Formula, Symmetry, System, experiment, Functional, V/N [A^3/atom]
TaCoNiAl, P4mm, -, -, r²SCAN, 12.7
fluorite-type purple plague, -, -1% biaxial strain in the (001) plane, unstrained AuAl2 (Fm-3m): volume 18.00 Å³/atom (diffraction), AM05, 18.0
B11 AgZr, -, +3.6% uniaxial strain along [110], unstrained AgZr (P4/nmm): volume 19.85 Å³/atom (diffraction), PET-MAD-S 1.6 (machine-learned potential), 20.4
rock salt indium antimonide, -, -, InSb (F-43m): volume 33.98 Å³/atom (diffraction), PET-OMAD-S (machine-learned potential), 27.4